At the PBEsol0 level, LaAsS3 (space group P21/m) shows a calculated electronic band gap of 2.89 eV. At the r²SCAN+rVV10 level, Zn2InAlO5 (space group P63/mmc) (-1% biaxial strain in the (0001) plane) shows a cell volume per atom of 11.1 Å^3/atom. According to DFT-PBE, Ti3V2Si3 (space group P63/mcm) (-1.5% biaxial strain in the (10-10) plane) has a density of states within about 0.4 eV of the Fermi energy of 0.677 states/eV per atom, a strain energy of 6.554 meV/atom and an average in-plane stress (σxx + σyy)/2 (tensile > 0) of -4.942 GPa. At the DFT-PBEsol level, CoPtPdNi (space group Pm) (+0.5% biaxial strain in the (001) plane) shows a net spin moment of 0.83 μ_B/atom. According to DFT (r2SCAN), L21 LuCu2In (at 15 GPa) has a cell volume per atom of 15.3 Å^3/atom. In experiments on LuCu2In (Fm-3m) at ambient pressure, the volume is 17.24 Å³/atom (diffraction). According to DFT-PBE, LiNbO3-type ZnTiO3 (space group R3c) (+1.5% uniaxial strain along [1-100]) has a strain averaged over the two transverse directions of -0.495 %. According to DFT-PBEsol, Zn3TlPAs2 (space group P-6m2) (+0.5% biaxial strain in the (0001) plane) (remark: doubtful) has an average in-plane stress (σxx + σyy)/2 (tensile > 0) of 0.524 GPa. According to optB88-vdW, CdMnSSe (space group Cm) (-0.5% biaxial strain in the (001) plane) has a largest local magnetic moment (spin contribution) of 4.502 μ_B, a strain energy of 0.289 meV/atom and an average in-plane stress (σxx + σyy)/2 (tensile > 0) of -0.297 GPa. According to SevenNet-0 (machine-learned potential), AlInSb2 (space group R3m) has an E − E(P-4m2 ordering) of 3.356 meV/atom. At the DFT-PBE level, GePb2C3 (space group P3m1) shows a calculated electronic band gap of 0.00 eV. At the MACE-MPA-0 (machine-learned potential) level, Mg3CuO4 (space group C2/m) shows a lowest zone-center optical phonon frequency (negative if imaginary) of 134.8 cm^-1. At the PET-OMAD-S+D3(BJ) (machine-learned potential) level, In2Ga2Se3Te (space group Cm) (+3% biaxial strain in the (100) plane) shows a cell volume per atom of 27.3 Å^3/atom.